Computed values

cubic ordered Sc0.75Al0.25N in Pm-3m, cubic, S incorporated on the N sublattice (next to 6 Sc), 1-in-16 replacement by AM05 -> theoretical widest DOS gap near the Fermi level E_F 0.296 eV, theoretical occupied-unoccupied gap 0.000 eV
WCr2Si6 in C222, (001) surface, 6.4 Å film by PBEsol (remark: doubtful) -> surface energy per unit area 2.16 J m⁻²
trigonal VNbTaN3 in P3m1, trigonal, Na incorporated on the Ta sublattice, 1-in-4 replacement by SevenNet-0 (machine-learned potential) -> substitution energy 1.50 eV
monoclinic AlBP2 in C2/m, monoclinic by PBE -> density of states N(E) averaged over approximately E_F ± 0.2 eV 0.054 states/eV per atom
hexagonal ordered W0.25Mo0.75Se2 in P-6m2, hexagonal, neutral Se vacancy (site 4 of 4), 48 atoms per supercell, pure elements as reference by r2SCAN+D3(BJ) -> E_f 3.27 eV
trigonal ordered Mg0.5Zn0.5O in P3m1, trigonal, neutral Mg on the Zn site, simulation box of 36 atoms by PBE -> theoretical widest DOS gap near the Fermi level E_F 1.893 eV, theoretical occupied-unoccupied gap 1.893 eV [experiment: Mg0.5Zn0.5O (alloy): band gap = 4.5 eV (film, metastable solid solution)]
monoclinic BiSb5Te9 in Cm, monoclinic by r2SCAN+D3(BJ) -> m_e* 0.12 m₀
monoclinic SnTiSe4 in C2/m, monoclinic, 2D sheet, 2-layer stack by LDA -> cleavage energy E_cl 0.22 J m⁻²
tetragonal Ru2TaTi in P4/mmm, tetragonal by PBE -> lattice parameter along the a axis 3.112 Å, lattice parameter c 6.302 Å, density ρ 11.72 g/cm³, mean nearest-neighbor separation 2.692 Å, shortest interatomic distance 2.677 Å
trigonal MoWS2Te2 in P3m1, trigonal, N incorporated on the S sublattice (next to 3 Mo), 1-in-8 replacement by LDA (remark: doubtful: it includes the strain energy of another functional's geometry) -> substitution energy 1.12 eV
BiSbS3 in Cm by GLLB-SC -> theoretical direct band gap 1.485 eV
monoclinic ordered TiSi0.5Ge0.5 in C2/m, monoclinic, (0 1 0) face, 3.6 Å slab by PBEsol -> density of states N(E) averaged over approximately E_F ± 0.2 eV 1.587 states/eV per atom
orthorhombic ordered TaAs0.5P0.5 in Imm2, orthorhombic by r2SCAN -> density of states N(E) averaged over approximately E_F ± 0.2 eV 0.123 states/eV per atom
rutile SnO2 in P42/mnm by LDA -> theoretical widest DOS gap near the Fermi level E_F 1.081 eV, theoretical occupied-unoccupied gap 1.081 eV [experiment: band gap = 3.6 eV (300 K, optical)]
tetragonal Si3CGe2 in I-4m2, tetragonal by PET-OMat-S (machine-learned potential) -> mean atomic volume 17.4 Å^3/atom
tetragonal Al3Zr, neutral Al vacancy (site 1 of 3), 40-atom supercell, Al-rich conditions by PET-OMAD-S (machine-learned potential) -> E_f 1.61 eV